{"compound": "In2GaAlAs4", "space_group": "No. 8", "system": "on the lattice of In2GaAlP4", "method": "r²SCAN", "static dielectric constant": 11.9}
{"compound": "L12 LiAl3", "system": "+2.25% shear strain between [001] and [110]", "method": "GGA-PBEsol", "average DOS within approximately ±0.2 eV of the Fermi level [states/eV per atom]": 0.320, "avg. Fermi velocity vF [10⁵ m/s]": 11.83}
{"compound": "strontium iron niobate", "space_group": "No. 123", "method": "LAK", "magnetic moment [μB per atom]": 0.49}
{"compound": "CdZn3S2Te2", "space_group": "No. 35", "system": "+2% biaxial strain in the (010) plane, other dimensions held", "method": "HSE06@PBE", "calculated lowest direct bandgap [eV]": 1.457}
{"compound": "ScGaAl2N4", "space_group": "No. 8", "system": "+2.4% biaxial strain in the (010) plane", "method": "GGA-PBEsol", "cell volume per atom [Å³ per atom]": 12.1}
{"compound": "Fe3AlH", "space_group": "No. 221", "system": "-2.4% uniaxial strain along [110]", "method": "GGA-PBEsol", "D_calc [g/cc]": 6.817, "mean distance to the closest neighbouring atom [angstrom]": 1.948, "shortest Al nearest-neighbour distance [angstrom]": 2.508, "longest Al–neighbour distance in the first coordination sphere [angstrom]": 2.576, "average lateral strain [%]": 0.811}
{"compound": "ordered Hf0.5Zr0.5O2", "space_group": "No. 12", "method": "MACE-MPA-0 (machine-learned potential)", "cell volume per atom [Å³ per atom]": 11.2}
{"compound": "cubic Laves phase HfZn2", "method": "GGA-PBEsol", "D_calc [g/cc]": 10.86, "mean distance to the closest neighbouring atom [angstrom]": 2.704, "lattice constant a [angstrom]": 7.232, "⟨d⟩ from the Zn site to its 6 NNs [angstrom]": 2.557, "lab value": "a = 7.32 Å (diffraction)"}
{"compound": "vacancy-ordered double perovskite cesium hexachloroplatinate", "system": "+0.5% uniaxial strain along [111]", "method": "SCAN", "orientationally averaged effective hole mass (harmonic average) [m₀]": 3.523, "strain energy [meV/atom]": 0.002, "axial stress under uniaxial loading (tensile positive) [GPa]": 0.128}
{"compound": "TiWAl6", "space_group": "P4/mmm", "method": "GGA-PBEsol", "cell volume per atom [Å³ per atom]": 15.1}
{"compound": "ordered Si0.25Ge0.75O2", "space_group": "No. 5", "system": "+3% uniaxial strain along [100]", "method": "GGA-PBEsol", "remark": "doubtful", "orientationally averaged effective hole mass (harmonic average) [m₀]": 2.784}
{"compound": "osbornite (titanium nitride)", "system": "-0.75% biaxial strain in the (001) plane", "method": "GGA-PBEsol", "softest optical mode frequency at q = 0 (negative if unstable) [cm^-1]": 524.6}
{"compound": "RbKMg2F6", "space_group": "P4/mmm", "system": "-1.6% biaxial strain in the (001) plane", "method": "GGA-PBEsol", "lattice strain Δd/d0 of the (001) planes [%]": 1.082}
{"compound": "ordered Mg0.5Cd0.5Te", "space_group": "No. 156", "system": "+3% shear strain between [1-100] and [0001]", "method": "GGA-PBE", "effective mass of electrons [m₀]": 0.11}
{"compound": "Tb2CoGa12", "space_group": "No. 125", "method": "GGA-PBE", "remark": "4f levels left out", "calculated band gap on the k-point mesh, which may exceed the true gap (0 if below 0.1 eV) [eV]": 0.00}
{"compound": "MoSSe", "space_group": "P-6m2", "method": "PET-MAD-S 1.6+D3(BJ) (machine-learned potential)", "cell volume per atom [Å³ per atom]": 19.1}
{"compound": "Ga4Al4N7As", "space_group": "No. 6", "system": "-0.8% uniaxial strain along [100]", "method": "GGA-PBE", "longest N–neighbour distance in the first coordination sphere [angstrom]": 2.030, "average lateral strain [%]": 0.201}
{"compound": "lithium orthotitanate", "space_group": "No. 63", "system": "+4.5% shear strain between [001] and [010]", "method": "GGA-PBEsol", "remark": "doubtful", "effective mass of electrons [m₀]": 3.78}
{"compound": "CdI2-type manganese dioxide", "method": "LDA", "magnetic moment [μB per atom]": 1.00}
{"compound": "Y2TaNbO8", "space_group": "No. 3", "system": "-1.5% uniaxial strain along [010]", "method": "SevenNet-0 (machine-learned potential)", "strain energy [meV/atom]": 1.062, "axial stress under uniaxial loading (tensile positive) [GPa]": -1.813}
{"compound": "AlBP2", "space_group": "P-4m2", "method": "GGA-PBEsol", "cell volume per atom [Å³ per atom]": 15.7}
{"compound": "NiAs-type palladium antimonide", "system": "at 2 GPa", "method": "GGA-PBEsol", "calculated VBM–CBM gap [eV]": 0.00, "lab value": "PdSb (B8_1, P63/mmc) at ambient pressure: band gap 0 eV (a metal, no gap)"}
{"compound": "In5Al2N7", "space_group": "C2", "method": "GGA-PBEsol", "effective mass of electrons [m₀]": 0.08}
{"compound": "cubic perovskite barium titanate", "method": "GGA-PBE", "structural energy difference relative to the Pm form [meV/atom]": 18.10}